Computed values

With DFT (PBE), we obtain for Ru₄YLaSb₄ (#12) (uniaxial strain ε = +1.5% along [001]) an electronic density of states near the Fermi level (within about 0.2 eV) of 0.477 states/eV per atom, a strain energy per atom of 1.527 meV per atom and a stress along the uniaxial loading direction (positive for tension) of 1.603 GPa. When unstrained NbGaSr2O6 (I4/m) is measured, the band gap is 3.8 eV (powder, diffuse reflectance). Calculations on NbGaSr₂O₆ (#123) (+1.2% shear deformation between [100] and [001]) with DFT (PBE) yield a computed bandgap energy of 0.70 eV. Calculations on Ti2MnOs (Fm-3m) (at 3 GPa) with revPBE yield a net magnetization of 0.11 μ_B/atom. With HSE06@PBE, we obtain for InGaS2 (P-6m2) (+3% uniaxial strain along [0001]) a computed bandgap energy of 2.01 eV. With HSE03, we obtain for a two-dimensional crystal of GaBiTe₃ (remark: doubtful) an ionization energy of 5.33 eV. Calculations on cubic SrSnO3 (Pm-3m) with DFT (PBE) (remark: doubtful) yield a hole effective mass (harmonic mean over directions) of 1.039 m0. Calculations on TlFe₃Se₃ (#176) with PW91 yield an electronic density of states near the Fermi level (within about 0.4 eV) of 0.580 states/eV per atom, a spin polarisation near the Fermi level of 40.08 % and a maximum local spin moment of 2.011 μ_B. Calculations on Ti₂PbSrO₆ (#123) (+2% isotropic strain within the (001) plane) with MACE-MPA-0+D3(BJ) (machine-learned potential) yield a strain energy per atom of 9.967 meV per atom and an average of the two in-plane principal stresses (tension taken as positive) of 6.306 GPa.